Crystal, Symmetry, System, measured, Functional, Remark, Result
Ni2PdIn2, P3m1, -, -, r²SCAN, -, density ρ 9.196 g cm⁻³; mean nearest-neighbour (NN) spacing 2.542 Å; lattice parameter a 4.250 Å; lattice parameter c 5.233 Å; ⟨d⟩ from the Pd site to its 11 NNs 2.784 Å
ordered GaAs0.2Sb0.8, "I-4, #82", +1.5% biaxial strain parallel to (110), -, MACE-MPA-0 (machine-learned potential), -, strain energy per atom 3.317 meV atom⁻¹; avg. in-plane stress (+ = tension) 1.227 GPa
SrCaLa2CoTe2O12, "R3, #146", -, -, MACE-MPA-0 (machine-learned potential), -, K0 109 GPa
FeCo5Ge3, "P63/mcm, #193", -, -, PBEsol, -, net magnetization 0.50 μB/atom
CaAg2, "Imma, #74", -, "a = 4.68, b = 7.26, c = 8.14 Å (diffraction, on the paper's own axes)", r²SCAN, -, lattice parameter a 4.682 Å; b lattice parameter 7.294 Å; lattice parameter c 8.120 Å; density ρ 6.127 g cm⁻³; mean nearest-neighbour (NN) spacing 2.904 Å; shortest center-to-vertex distance in the Ca coordination polyhedron 3.231 Å
KBiSeTe, "R3m, #160", -, -, r²SCAN, doubtful, hole effective mass (harmonic mean over directions) 1.714 m₀
TiCu3Al, "Cmcm, #63", -, -, HSE06, -, calculated band gap Eg 0.00 eV
SrPdSn2, "Pnma, #62", fixed BaPdSn2 cell, -, r²SCAN, -, calculated band gap Eg 0.00 eV
K2NaLaF6, "P4/mcc, #124", -, -, BLYP+D3, -, formation energy -3.61 eV per atom
YBO2Se, Cmc21, -, -, MACE-MPA-0+D3(BJ) (machine-learned potential), -, K0 47 GPa
CdH12TeO9, "R3, #146", at a pressure of 3 GPa, -, DSH, -, calculated band gap Eg 7.78 eV
Sn2MoSe2Te4, "P3m1, #156", -, -, OFR2, -, density of states within about 0.2 eV of the Fermi energy 0.489 states/eV per atom